DFT results

Q: What does SCAN+rVV10 give for orthorhombic As2B4PSb (space group Pmm2, #25) (+1% biaxial strain parallel to (100))?
A: The theoretical band gap is 0.77 eV.

Q: What does PBEsol give for KBrF2 (space group R-3m)?
A: The theoretical band gap is 2.53 eV.

Task: estimate the HSE06 result for rhombohedral Al4Ir2Rh (space group R-3m, #166) (using the RhCo2Al4 cell parameters).
Answer: theoretical band gap 0.00 eV

Q: What does HSE06 give for trigonal Ga3InP3Sb (space group P3m1, #156) (under 2 GPa pressure)?
A: The theoretical band gap is 0.38 eV.

Q: What does HSE06 give for tetragonal Au2CuPd5 (space group I4/mmm, #139)?
A: The theoretical band gap is 0.00 eV.

Task: estimate the LDA result for tetragonal CuMg4Rh (space group I422, #97) (strained +4.5% in shear between [110] and [001]).
Answer: theoretical band gap 0.00 eV

Q: What does PBEsol+DMFT give for tetragonal Co5NiTi (space group P4/mmm, #123)?
A: The theoretical band gap is 0.00 eV.

Q: What does LDA give for trigonal STeZn2 (space group P3m1, #156) (-1.5% uniaxial strain parallel to [0001])?
A: The theoretical band gap is 0.17 eV.
Experiment gives unstrained ZnS0.5Te0.5 (alloy) a band gap of 2.36 eV.

Q: What does WC give for monoclinic C3N2V6 (space group C2/m, #12) (using the Ti6C3N2 cell parameters)?
A: The theoretical band gap is 0.00 eV.

Task: estimate the PBEsol result for Sc2S3 (space group R-3).
Answer: theoretical band gap 1.31 eV
When Sc2S3 (Fddd) is measured, the band gap is 2.8 eV.

Q: What does r2SCAN give for rhombohedral AuLaS2 (space group R-3m, #166)?
A: The theoretical band gap is 2.52 eV.

Task: estimate the HSE06 result for orthorhombic Ge2LaMn2N (space group Cmmm, #65) (+1% biaxial strain parallel to (001)).
Answer: theoretical band gap 0.00 eV

Q: What does RS-DDH give for monoclinic BeCd2MgS2Se2 (space group Pm, #6)?
A: The theoretical band gap is 3.11 eV.

Q: What does r2SCAN give for Ti2VAlC2 (space group P3m1)?
A: The theoretical band gap is 0.00 eV.

Q: What does PBEsol give for monoclinic CdHg4S3Te2 (space group Cm, #8)?
A: The theoretical band gap is 0.00 eV.

Q: What does LC-ωPBE give for rhombohedral CdPb3S5Sn (space group R3m, #160)?
A: The theoretical band gap is 4.54 eV.

Q: What does LDA give for hexagonal CFO3Y (space group P-62m, #189)?
A: The theoretical band gap is 4.52 eV.

Task: estimate the HSE12+SOC result for TaNb2Mo5 (space group I4/mmm) (-1.5% biaxial strain in the (001) plane, other dimensions held).
Answer: theoretical band gap 0.00 eV

Task: estimate the HSE06 result for orthorhombic MnTiV2 (space group Immm, #71).
Answer: theoretical band gap 0.00 eV

Q: What does HSE06 give for rhombohedral AlCdSbTe (space group R3m, #160) (using the CdAlBiTe cell parameters)?
A: The theoretical band gap is 1.40 eV.

Task: estimate the AM05 result for orthorhombic Cs2HfSe3 (space group Cmcm, #63).
Answer: theoretical band gap 1.63 eV

Task: estimate the r²SCAN+SOC result for tetragonal AgAuSn4 (space group P4/mmm, #123).
Answer: theoretical band gap 0.00 eV

Task: estimate the HSE06 result for tetragonal AgBa2Sr (space group P4mm, #99) (using the Ba2SrZn cell parameters).
Answer: theoretical band gap 0.00 eV

Task: estimate the r2SCAN result for BaTa2O6 (space group P-31m) (+0.8% biaxial strain in the (0001) plane).
Answer: theoretical band gap 4.67 eV
Experimentally, unstrained BaTa2O6 (orthorhombic) has a band gap of 4.1 eV.

Q: What does HSE03 give for Sc2Co3Ga (space group R-3m) (at 10 GPa)?
A: The theoretical band gap is 0.00 eV.

Q: What does HSE06 give for monoclinic WAs2 (tungsten diarsenide) (space group C2/m, #12) (biaxially strained by +1% in the (001) plane, cell otherwise fixed)?
A: The theoretical band gap is 0.00 eV.

Q: What does LC-ωPBE give for zinc-blende magnesium telluride (-1.2% uniaxial strain parallel to [110])?
A: The theoretical band gap is 7.77 eV.
Measurements on unstrained MgTe (F-43m) find a band gap of 3.5 eV (quoted in the Experimental column of Table 1).

Task: estimate the HSE06 result for orthorhombic Al3PtRu2 (space group Cmmm, #65) (under 3 GPa pressure).
Answer: theoretical band gap 0.00 eV

Q: What does PBEsol give for trigonal Ag2As2La (space group P-3m1, #164) (using the Mg2LaAs2 cell parameters)?
A: The theoretical band gap is 0.00 eV.

Task: estimate the HSE06 result for WO3 (space group Pm-3m) (+2.4% biaxial strain in the (111) plane).
Answer: theoretical band gap 1.66 eV
Experimentally, unstrained WO3 (P21/c) has a band gap of 2.75 eV (crystalline).

Q: What does HSE06 give for monoclinic Mg4PbS3Se2 (space group C2/m, #12)?
A: The theoretical band gap is 2.52 eV.

Task: estimate the HSE06 result for orthorhombic GaNd2Ni2 (space group Immm, #71).
Answer: theoretical band gap 0.00 eV